{"formula": "AgNCO", "sg": "P2_1/m", "xc": "HSE06+D3", "mean atomic volume [Å^3/atom]": 16.0, "observed": "volume 14.89 Å³/atom (diffraction)"}
{"formula": "ZnSnAsSb", "sg": "R3m", "xc": "DFT (r2SCAN)", "remark": "doubtful: the gap is so narrow that the bands may be crossed or inverted", "calculated E_gap [eV]": 0.14}
{"formula": "Zr2Ir3Cd2", "sg": "R-3m", "xc": "DFT (PBEsol)", "remark": "without LO-TO splitting", "ω_max(Γ) [cm^-1]": 203}
{"formula": "Cu3In", "sg": "Pm-3m", "case": "on the lattice of Cu3Al", "xc": "DFT (r2SCAN)", "dimensionless electron–phonon coupling λel-ph": 0.225, "electron mean free path (EMFP) at 300 K [nm]": 23.30}
{"formula": "Mg2ZnCd3Se4Te2", "sg": "P1", "xc": "hybrid DFT (HSE06)", "calculated E_gap [eV]": 2.09}
{"formula": "KTlH2Br4", "sg": "I422", "xc": "B3LYP", "bulk elastic modulus [GPa]": 11}
{"formula": "CdIr2Sn2", "sg": "P-3m1", "xc": "DFT (r2SCAN)", "average DOS within approximately ±0.2 eV of the Fermi level [states/eV per atom]": 0.369}
{"formula": "half-Heusler MgPtSb", "sg": "F-43m", "case": "+1% biaxial strain in the (110) plane", "xc": "DFT (r2SCAN)", "remark": "without LO-TO splitting", "ω_max(Γ) [cm^-1]": 238}
{"formula": "Ir4BiSb3P4", "sg": "P1", "xc": "DFT (r2SCAN)", "mean nearest-neighbour (NN) distance of bismuth for a coordination number of 4 [Å]": 2.701}
{"formula": "AlB3N4", "sg": "P-43m", "case": "-1.5% uniaxial strain along [110]", "xc": "DFT (PBEsol)", "strain energy [meV atom⁻¹]": 3.082, "σ (uniaxial, tension positive) [GPa]": -9.406}
{"formula": "Ca2C", "sg": "Fm-3m", "xc": "hybrid DFT (HSE06)", "frequency of the lowest Γ-point optical mode (negative values denote imaginary frequencies) [cm^-1]": 232.9}
{"formula": "AlBr2I", "sg": "P-1", "xc": "PET-OMat-S+D3(BJ) (machine-learned potential)", "remark": "without LO-TO splitting", "ω_max(Γ) [cm^-1]": 442}
{"formula": "HfMo2NbN4", "sg": "Pmm2", "xc": "DFT (PBEsol)", "remark": "without LO-TO splitting", "ω_max(Γ) [cm^-1]": 664}
{"formula": "TaPtRhZn", "sg": "I-4m2", "xc": "hybrid DFT (HSE06)", "formation energy [eV atom⁻¹]": -0.79}
{"formula": "W3MoS3Se5", "sg": "P3m1", "case": "+1% biaxial strain in the (0001) plane", "xc": "HSE06+D3(BJ)", "calculated Eg (direct) [eV]": 1.198}
{"formula": "MgCdTe2", "sg": "P-4m2", "case": "+2.4% biaxial strain in the (001) plane", "xc": "PET-OMAD-S+D3(BJ) (machine-learned potential)", "strain energy [meV atom⁻¹]": 3.604, "avg. in-plane stress (+ = tension) [GPa]": 0.764}